First-principles data

[DFT (r2SCAN)] Br4 Sb2 Zn5 [C2, #5]: ε∞ (r2SCAN) = 5.84
[DFT (r2SCAN)] KSnP [P3m1]: ε∞ (r2SCAN) = 7.85
[DFT (r2SCAN)] Na2 S4 Si1 Zn1 [I-4, #82]: ε∞ (r2SCAN) = 4.10
[DFT (r2SCAN)] Ca1 Ga2 O6 Si1 [P2_1/c, #14]: ε∞ (r2SCAN) = 3.31
[DFT (r2SCAN)] Cd(OH)Br [P3m1]: ε∞ (r2SCAN) = 3.85
[DFT (r2SCAN)] Cl1 Lu1 Te1 [Pmmn, #59]: ε∞ (r2SCAN) = 5.59
[DFT (r2SCAN)] I1 P1 Zn2 [I-42d, #122]: ε∞ (r2SCAN) = 6.54
[DFT (r2SCAN)] Ca4C3H4 [C2/m, #12]: ε∞ (r2SCAN) = 5.14
[DFT (r2SCAN)] Br2 Cs1 In1 S1 [Cmce, #64]: ε∞ (r2SCAN) = 3.46
[DFT (r2SCAN)] potassium lithium zinc sulfide (KLiZnS2) [I-4m2, #119]: ε∞ (r2SCAN) = 4.09
[DFT (r2SCAN)] lanthanum fluoride [P6_3/mmc, #194]: ε∞ (r2SCAN) = 2.76
[DFT (r2SCAN)] rubidium bromide (RbBr2) [C2/m, #12]: ε∞ (r2SCAN) = 3.40
[DFT (r2SCAN)] CaAl2Te4 [I-4]: ε∞ (r2SCAN) = 6.44
[DFT (r2SCAN)] F1 K1 Mo1 O3 [P2_1/m, #11]: ε∞ (r2SCAN) = 2.94
[DFT (r2SCAN)] Al2 Ca1 O6 Si1 [P2_1/c, #14]: ε∞ (r2SCAN) = 2.98
[DFT (r2SCAN)] wolframite-type zinc tungstate: ε∞ (r2SCAN) = 4.91
[DFT (r2SCAN)] potassium strontium carbonate fluoride [P-6m2, #187]: ε∞ (r2SCAN) = 2.25
[DFT (r2SCAN)] Na5Co2Al3O10 [C2/m]: ε∞ (r2SCAN) = 3.64
[DFT (r2SCAN)] potassium bismuth copper sulfide (KBi2CuS4) [C2/m, #12]: ε∞ (r2SCAN) = 8.39
[DFT (r2SCAN)] sodium calcium iodide (Na2Ca5I12) [P-1, #2]: ε∞ (r2SCAN) = 3.32
[DFT (r2SCAN)] Sr2H2IBr [P4mm]: ε∞ (r2SCAN) = 3.86
[DFT (r2SCAN)] In2AsSeBr [Pmn21]: ε∞ (r2SCAN) = 6.03
[DFT (r2SCAN)] As1 Li1 Te2 [Cc, #9]: ε∞ (r2SCAN) = 18.98
[DFT (r2SCAN)] barium oxide [P6_3/mmc, #194]: ε∞ (r2SCAN) = 3.44 [measured: BaO (Fm-3m): electronic permittivity 3.83]
[DFT (r2SCAN)] strontium calcium iodide (SrCa2I6) [P-31m, #162]: ε∞ (r2SCAN) = 3.50
[DFT (r2SCAN)] I2 Na5 S4 Sb1 [Amm2, #38]: ε∞ (r2SCAN) = 3.48
[DFT (r2SCAN)] zinc telluride [F-43m, #216]: ε∞ (r2SCAN) = 7.85 [measured: electronic permittivity 7.28 (300 K)]
[DFT (r2SCAN)] yttrium chloride [P6_3/m, #176]: ε∞ (r2SCAN) = 3.66
[DFT (r2SCAN)] Na5BiO5 [C2/m]: ε∞ (r2SCAN) = 3.50
[DFT (r2SCAN)] Cl1 H1 O1 Tl2 [P2_1/m, #11]: ε∞ (r2SCAN) = 4.78
[DFT (r2SCAN)] Sr2OBr2 [Ibam]: ε∞ (r2SCAN) = 3.24
[DFT (r2SCAN)] beryllium aluminum telluride (Be2Al2Te5) [Imm2, #44]: ε∞ (r2SCAN) = 7.11